compound & symmetry & system & theory & remark & result & lab value \\
\hline
Nb2AsP & Cm & +1.5% uniaxial strain along [001] & r2SCAN meta-GGA & - & DOS within ~0.4 eV of E$_F$ 0.253 states/eV per atom; strain-induced change in total energy 2.640 meV/atom; σ (uniaxial, tension positive) 3.352 GPa & - \\
In$_3$Ga$_3$PAs$_5$ & No. 146 & [0001] axis strained uniaxially by -0.5% & MACE-MPA-0 (machine-learned potential) & - & average volume per atom 26.3 Å3/atom & - \\
Zr$_4$O$_2$SbS & No. 187 & lattice parameters set to Zr$_4$C$_2$SbS values & HSE06 hybrid DFT & - & DOS within ~0.2 eV of E$_F$ 0.483 states/eV per atom & - \\
TlTaF6 & R-3m & - & AM05 & doubtful: it includes the strain energy of another functional's geometry & formation energy from the elements -2.92 eV atom⁻¹ & - \\
Au$_2$AsPSe$_8$ & No. 81 & - & MACE-MPA-0 (machine-learned potential) & doubtful: it relaxed to a cell whose proportions differ from the given one's by over 8% & formation energy from the elements 0.04 eV atom⁻¹ & - \\
Fe2NiZnN & P4/mmm & - & PBEsol+SOC & - & net magnetization 0.75 μB/atom & - \\
Ba$_4$RhAu & No. 12 & - & DFT (PBEsol) & - & DOS within ~0.2 eV of E$_F$ 0.506 states/eV per atom; G$_H$ 6.12 GPa; aggregate Young's modulus Y (VRH) 15.99 GPa; ν (Hill average) 0.306; longitudinal sound velocity v$_l$ (polycrystalline) 2.001 km/s; isotropic aggregate V$_S$ 1.059 km/s & - \\
RbNiO$_6$I & No. 149 & at 3 GPa & r2SCAN meta-GGA & doubtful & hole effective mass (harmonic mean over directions) 3.849 mₑ & - \\
YHCl$_2$ & No. 194 & [1$\bar{1}$00] axis strained uniaxially by -0.5% & rVV10 & - & hole effective mass (harmonic mean over directions) 1.517 mₑ; strain-induced change in total energy 0.158 meV/atom; σ (uniaxial, tension positive) -0.515 GPa & - \\
InAsO4 & C2221 & - & DFT (PBEsol) & doubtful: it relaxed to a cell whose proportions differ from the given one's by over 8% & electron effective mass 0.38 mₑ & - \\
Ag$_2$AuCu$_5$ & No. 38 & - & DFT-LDA & - & DOS within ~0.2 eV of E$_F$ 0.275 states/eV per atom & - \\
B2Al4N5As & P3m1 & - & DFT (PBEsol) & - & DOS within ~0.4 eV of E$_F$ 0.076 states/eV per atom & - \\
Sc$_6$Zn$_6$SnSi$_2$ & No. 12 & - & r2SCAN meta-GGA & - & average volume per atom 17.8 Å3/atom & - \\
CuHg2GaTe4 & I-4 & - & r2SCAN meta-GGA & without LO-TO splitting & highest Γ-point phonon frequency 204 1/cm & - \\
C$_2$H$_{18}$CdN$_2$O$_{12}$S$_2$ & No. 2 & at 1.5 GPa & rVV10 & doubtful & hole effective mass (harmonic mean over directions) 3.943 mₑ & - \\
hexagonal Ga2S3 & P61 & - & HSE06 hybrid DFT & - & unit-cell parameter a 6.506 Å; length of lattice vector c 18.14 Å; theoretical density 3.529 g cm⁻³; avg. NN distance r$_{NN}$ 2.247 Å & a = 6.385, c = 18.04 Å (diffraction structure determination); Ga2S3 (Cc): density 3.7 g/cm³ \\
In$_3$PAsSb & No. 6 & - & r2SCAN meta-GGA & - & unit-cell parameter a 7.590 Å; lattice parameter b 4.375 Å; length of lattice vector c 10.71 Å; theoretical density 5.341 g cm⁻³; avg. NN distance r$_{NN}$ 2.625 Å; β (conventional cell) 90.08 ° & - \\
SrPd2SnP & I4mm & - & r2SCAN meta-GGA & - & DOS within ~0.2 eV of E$_F$ 0.419 states/eV per atom & - \\
Ti$_4$AlC$_2$Te & No. 187 & - & r²SCAN+rVV10 & doubtful: it includes the strain energy of another functional's geometry & formation energy from the elements -0.79 eV atom⁻¹ & - \\
Ag$_4$Mg$_5$Tl & No. 123 & lattice parameters set to Ag$_4$Mg$_5$Al values & r2SCAN meta-GGA & - & DOS within ~0.2 eV of E$_F$ 0.257 states/eV per atom & - \\
MoNiAg2Al6 & Amm2 & at 3 GPa & EAM (force field) & doubtful: it relaxed to a cell whose proportions differ from the given one's by over 8% & average volume per atom 16.3 Å3/atom & - \\
Ti$_4$TaSi$_5$ & No. 123 & - & PET-OMat-S (machine-learned potential) & - & formation energy from the elements -0.43 eV atom⁻¹ & - \\
TiTa2W5 & Pm & - & MACE-MPA-0 (machine-learned potential) & - & K$_0$ 280 GPa & - \\
Ni$_3$C (nickel carbide) & No. 182 & - & AM05 & - & DOS within ~0.2 eV of E$_F$ 0.658 states/eV per atom & - \\